Simulation summary

r2SCAN meta-GGA run on Pd6AgSb [P4/mmm], lithium-on-silver substitution (Li_Ag), 1 in every 4 substituted finished: lattice parameter along the a axis = 5.574 Å, lattice parameter c = 4.043 Å, average distance from the impurity site to the 12 nearest atoms = 2.786 Å, change in cell volume per atom = -0.705 %
r2SCAN meta-GGA run on Hf5Si3 [P-31m], Ba substituting for Hf (15-fold site), 1 in 30 finished: lattice parameter along the a axis = 7.891 Å, lattice parameter c = 5.537 Å, average distance from the impurity site to the 15 nearest atoms = 3.333 Å, change in cell volume per atom = 2.076 %
r2SCAN meta-GGA run on paolovite (Pd2Sn), bismuth-on-tin substitution (Bi_Sn), 1 in every 8 substituted finished: lattice parameter along the a axis = 5.706 Å, unit-cell edge length b = 4.374 Å, lattice parameter c = 8.193 Å, average distance from the impurity site to the 10 nearest atoms = 2.869 Å, change in cell volume per atom = 1.410 %
r2SCAN meta-GGA run on SrRhGeSi2 [I4mm] finished: lattice parameter along the a axis = 4.284 Å, lattice parameter c = 10.22 Å
r2SCAN meta-GGA run on Zn3Pd5 [Cmmm] finished: lattice parameter along the a axis = 6.812 Å, unit-cell edge length b = 8.235 Å, lattice parameter c = 4.087 Å, ρ = 10.55 g/cm^3, avg. NN distance rNN = 2.618 Å, mean separation ⟨d⟩ between zinc and its 12 closest neighbors = 2.752 Å
DFT (PBEsol) run on ZrMoN2 [R-3] finished: lattice parameter along the a axis = 5.104 Å, lattice parameter c = 17.34 Å
r2SCAN meta-GGA run on V5S8 [C2/m] finished: lattice parameter along the a axis = 11.36 Å, unit-cell edge length b = 6.684 Å, lattice parameter c = 8.005 Å [experiment: b = 6.65 Å (powder X-ray diffraction, on the paper's own axes)]
r2SCAN meta-GGA run on Na2PbI4 [Cmmm], gallium-on-lead substitution (Ga_Pb), 1 in every 4 substituted finished: lattice parameter along the a axis = 9.133 Å, unit-cell edge length b = 12.95 Å, lattice parameter c = 4.555 Å, average distance from the impurity site to the 6 nearest atoms = 3.022 Å, change in cell volume per atom = -1.628 %
r2SCAN meta-GGA run on Ca2Pd3AuAl4 [P-4m2] finished: lattice parameter along the a axis = 4.387 Å, lattice parameter c = 10.01 Å
r2SCAN meta-GGA run on Ba2Zn7In [C222], strontium-on-barium substitution (Sr_Ba), 1 in every 6 substituted finished: lattice parameter along the a axis = 6.337 Å, unit-cell edge length b = 6.380 Å, lattice parameter c = 11.12 Å, average distance from the impurity site to the 17 nearest atoms = 3.506 Å, change in cell volume per atom = -1.342 %
HSE06 hybrid DFT run on LiO2Cl, bromine-on-chlorine substitution (Br_Cl) in a sheet, 1 in every 8 substituted finished: lattice parameter along the a axis = 4.665 Å, thickness between the outermost atoms = 3.953 Å, average distance from the impurity site to the 2 nearest atoms = 1.716 Å, relative change in area per atom = -0.120 %
r2SCAN meta-GGA run on TiNb3 [P4/mmm], zirconium-on-titanium substitution (Zr_Ti), 1 in every 8 substituted finished: lattice parameter along the a axis = 4.662 Å, lattice parameter c = 3.291 Å, average distance from the impurity site to the 8 nearest atoms = 2.904 Å, change in cell volume per atom = 0.908 %
r2SCAN meta-GGA run on chalcopyrite CdSnAs2 finished: lattice parameter along the a axis = 6.155 Å, lattice parameter c = 12.00 Å [experiment: a = 6.09, c = 11.94 Å]
r2SCAN+D3(BJ) run on HfS3 [P21/m], Cu substituting for S (site 1 of 3), 1 in 24 finished: lattice parameter along the a axis = 4.989 Å, unit-cell edge length b = 3.594 Å, lattice parameter c = 8.994 Å, average distance from the dopant site to its nearest neighbor = 2.241 Å, change in cell volume per atom = -2.401 %
r2SCAN meta-GGA run on Sr2SnO4 [P4_2/ncm] finished: lattice parameter along the a axis = 5.773 Å, lattice parameter c = 12.50 Å
HSE06 hybrid DFT run on ordered In0.6Al0.4P [I-4m2] finished: lattice parameter along the a axis = 5.716 Å, unit-cell edge length b = 5.716 Å, lattice parameter c = 28.68 Å, ρ = 3.922 g/cm^3, avg. NN distance rNN = 2.463 Å, mean separation ⟨d⟩ between aluminum and its 4 closest neighbors = 2.400 Å